* InGaN2 (space group P-6m2): DFT (PBEsol) formation energy -0.01 eV per atom
* germanium monotelluride (space group P63mc): optB88-vdW volume 36.2 Å³ per atom [lab value: GeTe (Fm-3m): volume 27.27 Å³/atom (diffraction)]
* bismuth antimonide (space group R3m): DFT (PBEsol) lowest optical phonon at the zone centre (negative if imaginary) 77.11 cm⁻¹
* MgCu2TiO4 (space group C2/m), (100) biaxial strain, ε = +2%: DFT (PBE) theoretical smallest direct gap 1.003 eV
* silver(I) selenide (space group Cmce), same cell size and shape as Ag2Te: DFT (PBEsol) theoretical band gap 0.00 eV [lab value: unstrained Ag2Se (P212121): band gap 0.2 eV (polycrystal)]
* delta1-molybdenum mononitride: DFT (PBEsol) (remark: without LO-TO splitting) highest zone-center phonon frequency 508 cm⁻¹
* barium hexafluorostannate (space group R-3): DFT-LDA theoretical smallest direct gap 5.199 eV
* Cu2HgSnS4 (space group I-42m): SevenNet-0 (machine-learned potential) volume 22.0 Å³ per atom
* ZnWO3 (space group R-3c): DFT (PBEsol) density of states within about 0.2 eV of the Fermi level 0.413 states/eV per atom
* ZnSnO2 (space group Pm): DFT (PBE) volume 15.6 Å³ per atom
* platinum(IV) sulfide, ultrathin sheet, biaxial in-plane strain ε = +4.8%: DFT (PBE) electron affinity 4.82 eV
* potassium hexachloromolybdate(IV) (space group Fm-3m): DFT (PBEsol) density of states within about 0.2 eV of the Fermi level 0.542 states/eV per atom, spin polarisation near the Fermi level 100 %, largest spin moment on one atom 1.560 μB
* In4NPAs2 (space group R3m): GFN1-xTB (tight binding) volume 24.5 Å³ per atom
* HfZrN2 (space group P-6m2): r2SCAN meta-GGA formation energy -1.96 eV per atom
* Cd2Zn3SeTe4 (space group R3m), at 1.5 GPa: r2SCAN meta-GGA lattice constant a 4.339 Å, lattice constant c 53.45 Å, density 5.776 g/cm³, mean distance to the nearest neighbour 2.625 Å, shortest distance from Cd to its first shell of neighbours 2.619 Å, longest distance from Cd to its first shell of neighbours 2.807 Å
* NbTi2VO8 (space group Cm): r2SCAN meta-GGA density 4.115 g/cm³, mean distance to the nearest neighbour 1.873 Å, lattice constant a 12.46 Å, lattice constant b 3.792 Å, lattice constant c 6.579 Å, β of the conventional cell 107.4 °
* Al2NP (space group R3m), -2.25% uniaxial strain along [0001]: PBE0 theoretical band gap 1.16 eV
* aluminum oxide (space group C2/m), under 7.5 GPa pressure: PET-OMAD-S (machine-learned potential) volume 9.1 Å³ per atom [lab value: Al2O3 (C2/m) at ambient pressure: volume 9.37 Å³/atom (diffraction)]
* Sr2TiNbO6 (space group P4/mmm), (110) biaxial strain, ε = -1.6%: DFT (PBEsol) volume 12.2 Å³ per atom
* Hg3SeTe2 (space group Imm2): Stillinger-Weber (force field) volume 31.8 Å³ per atom
* BaCuCoAs2 (space group I-4m2): DFT (PBE) density of states within about 0.2 eV of the Fermi level 0.836 states/eV per atom, spin polarisation near the Fermi level -21.60 %, largest spin moment on one atom 0.648 μB
* rhombohedral graphite (carbon), (0001) biaxial strain, ε = -0.75%: GFN1-xTB (tight binding) energy relative to the unstrained cell 4.613 meV/atom, mean in-plane stress, positive in tension -11.72 GPa
* kyawthuite (BiSbO4) (space group C2/c), +1.2% shear strain between [010] and [001]: HSE06@PBE theoretical band gap 4.12 eV
* BeZnSTe (space group Cm), -0.8% biaxial strain in the (001) plane: r2SCAN meta-GGA mean electron effective mass 0.38 electron masses